First-principles data

HfSe₄Ti [Cmmm], under uniaxial strain of +1.5% in the [100] direction; PET-MAD-S 1.6 (machine-learned potential); volume per atom: 24.5 Å³ per atom
ScFeBC [P4mm]; MACE-MPA-0 (machine-learned potential); volume per atom: 10.8 Å³ per atom
NiAgCu2 [R3m]; EAM (force field); volume per atom: 13.3 Å³ per atom
beta-silver selenide, biaxially strained by -1.5% in the (001) plane; PBEsol; volume per atom: 19.0 Å³ per atom; vs experiment: unstrained Ag2Se (P212121): volume 19.80 Å³/atom (diffraction)
In₄S₃Se₃ [R32]; PET-MAD-S 1.6 (machine-learned potential); volume per atom: 24.0 Å³ per atom
AuCu3-type Sn₃Th [Pm3̄m]; r2SCAN; volume per atom: 26.7 Å³ per atom; vs experiment: volume 26.31 Å³/atom (diffraction)
Ge₃Si [P3m1], biaxially strained by -1.5% in the (0001) plane; PET-OMat-S (machine-learned potential); volume per atom: 22.3 Å³ per atom
NbAs [I41md]; PBE; volume per atom: 17.9 Å³ per atom; vs experiment: volume 17.39 Å³/atom (diffraction)
As₂CrV [P3̄m1]; PBEsol; volume per atom: 15.4 Å³ per atom
D03 LaMg₃; PBE+D3; volume per atom: 25.7 Å³ per atom; vs experiment: volume 26.29 Å³/atom (diffraction)
silica (SiO₂) [P6₂22], biaxially strained by +2.4% in the (101̄0) plane; PBEsol; volume per atom: 14.3 Å³ per atom; vs experiment: unstrained SiO2 (P6222): volume 13.23 Å³/atom (diffraction)
O₆Si₂Zr [C2]; PBEsol; volume per atom: 15.6 Å³ per atom
dicalcium silicate (Ca₂SiO₄) [P2₁/c]; MACE-MPA-0+D3(BJ) (machine-learned potential); volume per atom: 13.6 Å³ per atom; vs experiment: volume 12.32 Å³/atom (diffraction)
CTaZr [R3m]; RPBE; volume per atom: 15.7 Å³ per atom
GeSi [P6₃/mmc]; PET-OMat-S (machine-learned potential) (remark: doubtful: it relaxed to a cell whose proportions differ from the given one's by over 8%); volume per atom: 18.4 Å³ per atom
TiW [P21/m]; r2SCAN; volume per atom: 16.1 Å³ per atom
K₂O₆SbTa [Fm3̄m]; PBEsol; volume per atom: 12.5 Å³ per atom
carbon dioxide (CO₂) [P4₂/mnm]; LDA; volume per atom: 8.0 Å³ per atom; vs experiment: CO2 (Pa-3): volume 14.82 Å³/atom (150 K, diffraction)
rutile GeO2 [P42/mnm], -3.6% uniaxial strain along [001]; rSCAN; volume per atom: 9.2 Å³ per atom; vs experiment: unstrained GeO2 (P42/mnm): volume 9.21 Å³/atom (diffraction)
HfPb₂S₆Ti [Amm2]; optB88-vdW; volume per atom: 24.4 Å³ per atom
2H delafossite copper indium oxide; r2SCAN; volume per atom: 13.7 Å³ per atom; vs experiment: CuInO2 (R-3m): volume 13.60 Å³/atom (diffraction)
TiZr2N3 [P-3m1]; PBEsol; volume per atom: 11.0 Å³ per atom
HfS₄Sn [Imma]; r2SCAN; volume per atom: 23.6 Å³ per atom
hexagonal gadolinium oxide [P3̄m1]; r2SCAN; volume per atom: 14.2 Å³ per atom; vs experiment: Gd2O3 (Ia-3): volume 15.70 Å³/atom (diffraction)